Calculated properties

- MgLaCuP2 in P3m1, trigonal: r2SCAN+SOC ΔHf -1.06 eV/atom
- ordered Si0.5Ge0.5O2 in Cc, monoclinic, (001) plane strained biaxially by +1.6%: r2SCAN-L theoretical min. direct gap 4.855 eV
- YZr2N3 in I4/mmm, tetragonal: MS0 cell volume per atom 12.8 Å³ per atom
- SrCu2Te2 in I4/mmm: HSE12s+SOC theoretical band gap 1.07 eV
- Mg3Mn2HgS6 in P3m1, trigonal: HSE06 (remark: not the ground state) net magnetic moment μ 0.83 μB per atom
- TiW2CN2 in P3m1, trigonal: PET-OMat-S (machine-learned potential) G_VRH 189.4 GPa, E_VRH 473.4 GPa, C11 585.6 GPa, C12 180.6 GPa, C13 155.8 GPa, C33 683.9 GPa
- Hf2Ta3Rh in R-3m, rhombohedral: r2SCAN electronic DOS in a window of about ±0.2 eV centered on the Fermi energy 0.390 states/eV per atom, unscreened plasma energy averaged over polarisation directions 3.294 eV, in-plane Drude plasma frequency 2.982 eV, intraband plasma frequency ωp (E ∥ c) 3.843 eV, orientationally averaged ρλ figure of merit 22.33 10⁻¹⁶ Ω m², in-plane ρλ product 27.25 10⁻¹⁶ Ω m²
- ordered Mg0.2Hg0.8O in I4/m, tetragonal, constrained to the MgCd4O5 lattice: r2SCAN (remark: without LO-TO splitting) highest phonon wavenumber at q = 0 (without LO–TO splitting) 454 cm^-1
- Ti4Pt4PbSi3 in I-42m, tetragonal: r2SCAN theoretical band gap 1.06 eV
- Ag2MgSiO4 in C2/m, monoclinic: PBEsol bulk modulus B0 153 GPa
- PbCdSn2Se4 in P2/m, monoclinic, (001) plane strained biaxially by -0.8%: PET-OMAD-S (machine-learned potential) (remark: without LO-TO splitting) highest phonon wavenumber at q = 0 (without LO–TO splitting) 146 cm^-1
- Hg4S2SeTe in Cm: PBEsol mean bond length between the Hg site and its 6 nearest neighbours 2.866 angstrom
- Ti4Si2CN in P-3m1: PET-MAD-S 1.6 (machine-learned potential) lowest zone-center optical phonon frequency (negative if imaginary) 122.4 cm^-1
- NbRh2 in P63/mmc, hexagonal: r2SCAN+rVV10 cell volume per atom 15.0 Å³ per atom
- HfNiCuIn in F-43m, cubic: HISS theoretical band gap 0.00 eV
- Pt3Se8 in R-3, rhombohedral: PBEsol bulk modulus B0 14 GPa
- AlYO3 in P21/m: r2SCAN+D3(BJ) lowest zone-center optical phonon frequency (negative if imaginary) -304.1 cm^-1, mean high-frequency relative permittivity 3.412, isotropically averaged refractive index n(λ → ∞) 1.847; vs experimental value: AlYO3 (Pnma): refractive index = 1.938 (at 589 nm); AlYO3 (orthorhombic distorted perovskite (Pbnm), Pnma): electronic permittivity = 3.677 (single crystal, along a, 300 K, spectroscopic ellipsometry)
- VIrGe in F-43m, cubic: PBEsol ΔHf -0.45 eV/atom
- B4N2PAs in P3m1, at 6 GPa: rSCAN electronic DOS in a window of about ±0.2 eV centered on the Fermi energy 0.059 states/eV per atom
- Cu2CdGeTe4 in I-42m, tetragonal: rev-vdW-DF2 ΔHf -0.13 eV/atom
- LiFeF6 in R-3, rhombohedral, sheared by +1.8% between the [0001] and [11-20] axes: r2SCAN net magnetic moment μ 0.38 μB per atom
- Na4Pt2S2TeSe in Cm: PBEsol harmonic mean of the directional hole effective masses 0.875 mₑ
- Ti2N in P-3m1, trigonal: HSE03 electronic DOS in a window of about ±0.2 eV centered on the Fermi energy 0.777 states/eV per atom, avg. Fermi velocity vF 2.768 10⁵ m/s
- Zn4S3Se in P3m1: r2SCAN lowest zone-center optical phonon frequency (negative if imaginary) 49.52 cm^-1, mean phonon thermal conductivity κph at a temperature of 300 K 18.39 W/m·K, lattice contribution to the thermal conductivity normal to the c axis at room temperature 19.75 W/m·K, lattice thermal conductivity κL along c at room temperature 15.69 W/m·K, mean phonon thermal conductivity κph at room temperature, excluding phonon-isotope scattering 19.34 W/m·K